YScN<sub>2</sub> (space group P4/mmm, No. 123)
functional: vdW-DF-C09
remark: doubtful: it includes the strain energy of another functional's geometry
energy of formation: -2.24 eV per atom

L12 Pd<sub>3</sub>Ti
functional: PBE
remark: doubtful: it includes the strain energy of another functional's geometry
energy of formation: -0.63 eV per atom
measured: Pd3Ti (P63/mmc): formation enthalpy -260 kJ/mol (powder, direct synthesis calorimetry)